{"formula": "spinel CdSc2S4", "xc": "PET-MAD-S 1.6+D3(BJ) (machine-learned potential)", "formation energy from the elements [eV/atom]": -1.93}
{"formula": "M'-type YTaO4", "xc": "PBE", "calculated VBM–CBM gap [eV]": 4.04, "observed": "optical gap = 5.1 eV (at an unstated temperature, from absorption and luminescence, on a powder)"}
{"formula": "In2GaP3", "sg": "I-4m2", "xc": "HSE06+D3(BJ)", "calculated VBM–CBM gap [eV]": 1.74}
{"formula": "V2SSe3", "sg": "P3m1", "xc": "PBE+D3(BJ)", "electronic density of states near the Fermi level (within about 0.2 eV) [states/eV per atom]": 0.403, "spin polarisation near the Fermi level [%]": -27.90, "largest on-site spin moment [Bohr magnetons]": 0.810}
{"formula": "Sn2ZrTiO6", "sg": "P4mm", "xc": "PBE", "formation energy from the elements [eV/atom]": -2.38}
{"formula": "Ge4SSe2Te", "sg": "Cm", "xc": "PET-OMat-S (machine-learned potential)", "K0 [GPa]": 32}
{"formula": "CaLaNi2O5", "sg": "P4/mmm", "xc": "r²SCAN", "total magnetic moment per atom [Bohr magnetons per atom]": 0.00}
{"formula": "thenardite-type Ag2SO4", "case": "biaxially strained by -2% in the (100) plane", "xc": "r²SCAN", "mean atomic volume [A^3/atom]": 13.5, "observed": "unstrained Ag2SO4 (Fddd): volume = 13.40 Å³/atom (diffraction)"}
{"formula": "Pt2Si", "sg": "P-62m", "case": "+2.4% biaxial strain in the (0001) plane", "xc": "PBEsol", "mean atomic volume [A^3/atom]": 14.5, "observed": "unstrained Pt2Si (I4/mmm): volume = 15.49 Å³/atom (diffraction)"}
{"formula": "HgSiNP", "sg": "P3m1", "case": "ε_[11-20] = -1.5%, uniaxial", "xc": "PBE", "minimum optical phonon frequency ω_min at the Γ point (imaginary modes negative) [cm-1]": 60.95}
{"formula": "Co3Fe2", "sg": "C2/m", "xc": "LDA (VWN)", "electronic density of states near the Fermi level (within about 0.2 eV) [states/eV per atom]": 1.401, "spin polarisation near the Fermi level [%]": -7.81, "largest on-site spin moment [Bohr magnetons]": 2.325}
{"formula": "AuO2", "sg": "Fd-3m", "xc": "TPSS", "calculated VBM–CBM gap [eV]": 0.00}
{"formula": "Hf2WC3", "sg": "I4/mmm", "xc": "r2SCAN+SOC", "calculated VBM–CBM gap [eV]": 0.00}
{"formula": "Bi5SbTe9", "case": "freestanding sheet", "xc": "LDA", "calculated VBM–CBM gap [eV]": 0.76}
{"formula": "TaTi3Si4", "sg": "Pm", "xc": "PET-OMAD-S (machine-learned potential)", "K0 [GPa]": 157}
{"formula": "Ta2Zr3CN4", "sg": "Amm2", "xc": "r²SCAN", "remark": "doubtful: it includes the strain energy of another functional's geometry", "formation energy from the elements [eV/atom]": -1.19}
{"formula": "Hf3ZrSe8", "sg": "C2/m", "case": "biaxially strained by -2.4% in the (100) plane", "xc": "PBE+D3(BJ)", "lattice constant a [Å]": 25.28, "length of lattice vector b [Å]": 3.635, "c [Å]": 6.282, "mass density [g/cm^3]": 7.475, "⟨dNN⟩ [Å]": 2.650, "minimum first-shell coordination distance d_min of Se [Å]": 2.648}
{"formula": "NbBiO5", "sg": "Cc", "xc": "PBE", "formation energy from the elements [eV/atom]": -1.65}
{"formula": "SnS2", "case": "freestanding sheet, in-plane εxx = εyy = +1%", "xc": "TPSS", "electron effective mass m* [m₀]": 0.39}
{"formula": "SnSi4", "sg": "R3m", "case": "biaxially strained by -0.75% in the (0001) plane", "xc": "MACE-MPA-0 (machine-learned potential)", "energy difference ΔE with respect to the unstrained lattice [meV/atom]": 1.184, "direction-averaged in-plane stress σip (positive for tension) [GPa]": -1.091}
{"formula": "K3ClBr2", "sg": "P-6m2", "case": "keeping the Tl3ClBr2 lattice", "xc": "PET-OMat-S (machine-learned potential)", "minimum optical phonon frequency ω_min at the Γ point (imaginary modes negative) [cm-1]": 36.96}
{"formula": "ScAl3O6", "sg": "Cm", "case": "+1% biaxial strain in the (100) plane", "xc": "PBE", "lattice constant a [Å]": 10.86, "length of lattice vector b [Å]": 2.989, "c [Å]": 6.449, "mass density [g/cm^3]": 3.664, "⟨dNN⟩ [Å]": 1.880, "minimum first-shell coordination distance d_min of Al [Å]": 1.767}
{"formula": "Fe2CoPtNi8", "sg": "Amm2", "xc": "EAM (force field)", "mean atomic volume [A^3/atom]": 11.1}
{"formula": "CdZnMn4O8", "sg": "F222", "case": "biaxially strained by +1.5% in the (001) plane", "xc": "PBEsol", "total magnetic moment per atom [Bohr magnetons per atom]": 0.00}
{"formula": "GaB2N2P", "sg": "P3m1", "case": "keeping the AlB2N2P lattice", "xc": "PBE0", "calculated Eg^dir [eV]": 3.028}
{"formula": "Tl4Cl3Br", "sg": "Pmmm", "xc": "LDA", "formation energy from the elements [eV/atom]": -1.02}
{"formula": "Se", "sg": "Pm-3m", "xc": "PBEsol", "mean atomic volume [A^3/atom]": 21.6, "observed": "Se (P21/c): volume = 28.47 Å³/atom (173 K, diffraction)"}
{"formula": "Sr2CdGaBi4", "sg": "I-4m2", "xc": "LDA", "mean atomic volume [A^3/atom]": 28.3}
{"formula": "Ca3FeF8", "sg": "Cmcm", "xc": "r²SCAN", "calculated E_CBM − E_VBM over the mesh k-points only (may exceed the true Eg, taken as 0 if below 0.1 eV) [eV]": 1.25}
{"formula": "MnO", "sg": "I-4m2", "case": "+1.5% biaxial (001) strain at constant perpendicular cell length", "xc": "LDA", "total magnetic moment per atom [Bohr magnetons per atom]": 0.00}
{"formula": "GaTe", "case": "sheet, +3% uniaxial strain in its plane, at right angles to a shortest lattice vector, other dimensions held", "xc": "PBEsol", "valence band maximum below the vacuum level [eV]": 5.30}
{"formula": "ScInN2", "sg": "R-3m", "case": "ε_[0001] = -4.5%, uniaxial", "xc": "PBEsol", "remark": "without LO-TO splitting", "highest phonon wavenumber at q = 0 (without LO–TO splitting) [cm-1]": 595}